Task: estimate the LDA result for Pd3Rh (Pm-3m).
Answer: D(E) averaged from about 0.4 eV below to about 0.4 eV above EF 1.665 states/eV per atom

Q: What does PBEsol give for AlB2-type vanadium diboride (P6/mmm)?
A: The D(E) averaged from about 0.4 eV below to about 0.4 eV above EF is 0.377 states/eV per atom, the G_VRH is 258.3 GPa, the isotropic Young's modulus in the Voigt–Reuss–Hill (VRH) scheme is 602.0 GPa, the elastic stiffness c11 is 713.7 GPa, the elastic stiffness c12 is 123.3 GPa and the elastic stiffness c13 is 132.8 GPa.
Experiment gives it a Young's modulus of 510 GPa.

Q: What does LDA give for Zr2CN (P4/mmm)?
A: The D(E) averaged from about 0.4 eV below to about 0.4 eV above EF is 0.252 states/eV per atom and the enthalpy of mixing ΔH_mix from the Fm-3m end members ZrC and ZrN is -43.13 meV per atom.

Q: What does LDA give for face-centered cubic platinum?
A: The D(E) averaged from about 0.4 eV below to about 0.4 eV above EF is 1.495 states/eV per atom.

Task: estimate the r²SCAN result for RuB2 (Pmmn).
Answer: D(E) averaged from about 0.4 eV below to about 0.4 eV above EF 0.217 states/eV per atom, isotropically averaged Drude plasma energy 3.677 eV and product of resistivity and electron mean free path, averaged over directions 19.33 10⁻¹⁶ Ω m²

Task: estimate the r²SCAN result for B1 titanium carbide.
Answer: D(E) averaged from about 0.4 eV below to about 0.4 eV above EF 0.140 states/eV per atom, isotropically averaged Drude plasma energy 3.835 eV and product of resistivity and electron mean free path, averaged over directions 23.14 10⁻¹⁶ Ω m²

Q: What does LDA give for HfNbC2 (P4/mmm) (remark: doubtful)?
A: The D(E) averaged from about 0.4 eV below to about 0.4 eV above EF is 0.294 states/eV per atom and the enthalpy of mixing ΔH_mix from the Fm-3m end members HfC and NbC is 3.022 meV per atom.

Task: estimate the PBEsol result for AlB2-type magnesium diboride.
Answer: D(E) averaged from about 0.4 eV below to about 0.4 eV above EF 0.227 states/eV per atom, G_VRH 125.5 GPa, isotropic Young's modulus in the Voigt–Reuss–Hill (VRH) scheme 295.9 GPa, elastic stiffness c11 437.5 GPa, elastic stiffness c13 33.65 GPa and elastic stiffness c33 278.9 GPa
Measurements on it find a shear modulus of 115.6 GPa (polycrystal, 295 K, resonant ultrasound spectroscopy) and a Young's modulus of 273.5 GPa (ceramic, resonant ultrasound spectroscopy).

Q: What does LDA (VWN) give for Pb (Fm-3m) (remark: doubtful)?
A: The D(E) averaged from about 0.4 eV below to about 0.4 eV above EF is 0.554 states/eV per atom.

Q: What does AM05 give for body-centered cubic niobium?
A: The D(E) averaged from about 0.4 eV below to about 0.4 eV above EF is 1.341 states/eV per atom.

Task: estimate the WC result for rock-salt hafnium nitride (Fm-3m).
Answer: D(E) averaged from about 0.4 eV below to about 0.4 eV above EF 0.304 states/eV per atom

Q: What does PBEsol give for indium (Cmce)?
A: The D(E) averaged from about 0.4 eV below to about 0.4 eV above EF is 0.296 states/eV per atom and the maximum zone-centre phonon frequency ω_max of the modelled cell is 158.9 cm⁻¹.

Q: What does PW91 give for RbW (Pm-3m)?
A: The D(E) averaged from about 0.4 eV below to about 0.4 eV above EF is 2.785 states/eV per atom.

Q: What does PBE give for Zr2TaB6 (R-3m)?
A: The D(E) averaged from about 0.4 eV below to about 0.4 eV above EF is 0.207 states/eV per atom, the G_VRH is 223.6 GPa, the isotropic Young's modulus in the Voigt–Reuss–Hill (VRH) scheme is 521.7 GPa, the maximum zone-centre phonon frequency ω_max of the modelled cell is 777.3 cm⁻¹, the enthalpy of mixing ΔH_mix from the P6/mmm end members ZrB2 and TaB2 is -14.64 meV per atom and the Poisson's ratio (Voigt–Reuss–Hill average) is 0.167.

Q: What does WC give for rhombohedral bismuth (remark: doubtful)?
A: The D(E) averaged from about 0.4 eV below to about 0.4 eV above EF is 0.194 states/eV per atom.

Task: estimate the LDA result for L10 CuPd (P4/mmm) (remark: doubtful).
Answer: D(E) averaged from about 0.4 eV below to about 0.4 eV above EF 0.638 states/eV per atom